Calculated properties

When Fe-site Ta in cubic iron monosilicide (#221) (1 of 16 replaced) is calculated with DFT-PBEsol, the N(E) within ~0.4 eV of EF is 0.465 states/eV per atom.
When the cubic CoPtZn2(110) surface (#225) (10.4-Å-thick slab) is calculated with DFT-PBEsol (remark: doubtful), the work function Φ is 4.90 eV.
When the (001) surface of Ru2Ir3Co2 (C2/m) (15.6 Å film) is calculated with PBEsol+DMFT, the largest long-lived d-shell local moment in the paramagnetic state is 0.740 μ_B, the largest instantaneous d-shell moment m_inst is 1.629 μ_B and the quasiparticle mass enhancement is 1.524.
When orthorhombic cobalt phosphosulphide (#31) is calculated with DFT-r2SCAN, the hole conductivity effective mass (directional harmonic mean) is 0.379 m0.
We ran DFT-HSE06 on BeZnTe2 (P-4m2) and found that its theoretical largest Eg near the Fermi energy is 2.544 eV and its theoretical energy gap between occupied and unoccupied states is 2.544 eV.
When TaMoRu5Co (I4mm) is calculated with DFT-PBEsol, the atomic volume is 13.6 Å3/atom.
When a neutral vacancy on the Fe sublattice (site 3 of 3) in orthorhombic Fe5Pt2Ni (#55) (32-site supercell) is calculated with DFT-r2SCAN, the N(E) within ~0.4 eV of EF is 0.691 states/eV per atom, the degree of spin polarisation around EF is -63.42 %, the net spin magnetization integrated over the cell is 63.45 μ_B and the largest atomic spin magnetic moment is 3.229 μ_B.
When orthorhombic BaMgSnAs2 (#36) is calculated with DFT-r2SCAN, the N(E) within ~0.2 eV of EF is 0.078 states/eV per atom.
When the monoclinic La6P5S(010) surface (#12) (12.6-Å-thick slab) is calculated with DFT-PBEsol, the specific surface energy is 1.42 J/m².
We ran EAM (force field) on Ni8CuAu2 (C2/m) and found that its compression modulus is 146 GPa.
When Ge-site Au in full-Heusler MnCo2Ge (1 of 8 replaced) is calculated with DFT-r2SCAN, the unit-cell parameter a is 5.725 Å, the ⟨d⟩ from the doped site to its 8 NNs is 2.529 Å and the relative variation of the volume per atom is 2.087 %.
We ran PBEsol+DMFT on monoclinic Ti3Se4 (#12) and found that its theoretical E_gap is 0.00 eV. When Ti3Se4 (C2/m) is measured, the band gap is 0 eV (metallic, no gap).
We ran DFT (LDA) on the monoclinic Ba2Bi2S5(110) surface (#12) (9.7-Å-thick slab) and found that its electron affinity is 2.74 eV.
We ran PET-OMAD-S (machine-learned potential) on orthorhombic TiMoSi (#62) and found that its frequency of the lowest Γ-point optical mode (negative values denote imaginary frequencies) is 137.9 1/cm.
When the hexagonal Ca5Mg(11-20) surface (#187) (5.7-Å-thick slab) is calculated with DFT-r2SCAN, the specific surface energy is 0.53 J/m².
We ran DFT-HSE06 on the orthorhombic Ag2BiSbSe4(110) surface (#74) (14.3-Å-thick slab) and found that its specific surface energy is 0.17 J/m².
When the orthorhombic Hf2Co2Zn(100) surface (#71) (8.0-Å-thick slab) is calculated with DFT (LDA), the work function Φ is 4.55 eV.
When monoclinic Ni6AlCu (#12) is calculated with HISS, the theoretical E_gap is 0.00 eV.
We ran DFT-PBEsol on the (11-20) surface of InAu2Sb (P-6m2) (4.3 Å film) and found that its work function Φ is 4.35 eV.
When the monoclinic InGa2BAs4(010) surface (#8) (5.9-Å-thick slab) is calculated with DFT-PBEsol, the specific surface energy is 0.60 J/m².
We ran DFT-r2SCAN on a neutral Ge self-interstitial in trigonal Ge5C (#164) (36-site supercell) and found that its maximum host-atom displacement Δr_max is 0.972 Å.
We ran DFT-r2SCAN on a neutral vacancy on the Mn sublattice in cubic TaMnCo2 (#225) (32-site supercell) and found that its average outward relaxation of the first-neighbor shell around the defect is 0.020 Å and its maximum host-atom displacement Δr_max is 0.048 Å.
We ran DFT-r2SCAN on Mn substituting for Sn in alpha-SnO (P4/nmm) (1 in 16) (remark: doubtful: it includes the strain energy of another functional's geometry) and found that its substitution energy E_sub is -0.45 eV.
We ran vdW-DF2 on a neutral Pd antisite on the Co site in trigonal CoPdNiSi6 (#156) (36-site supercell) and found that its N(E) within ~0.4 eV of EF is 0.240 states/eV per atom.